{"formula": "Ag", "sg": "P6/mmm", "observed": "Ag (Fm-3m): volume 17.06 Å³/atom (diffraction)", "xc": "EAM (force field)", "volume per atom [Å³/atom]": 17.7}
{"formula": "LuOs2Si2", "sg": "#139", "case": "ε_biax = +1.5% in the (100) plane", "xc": "PBEsol", "volume per atom [Å³/atom]": 16.4}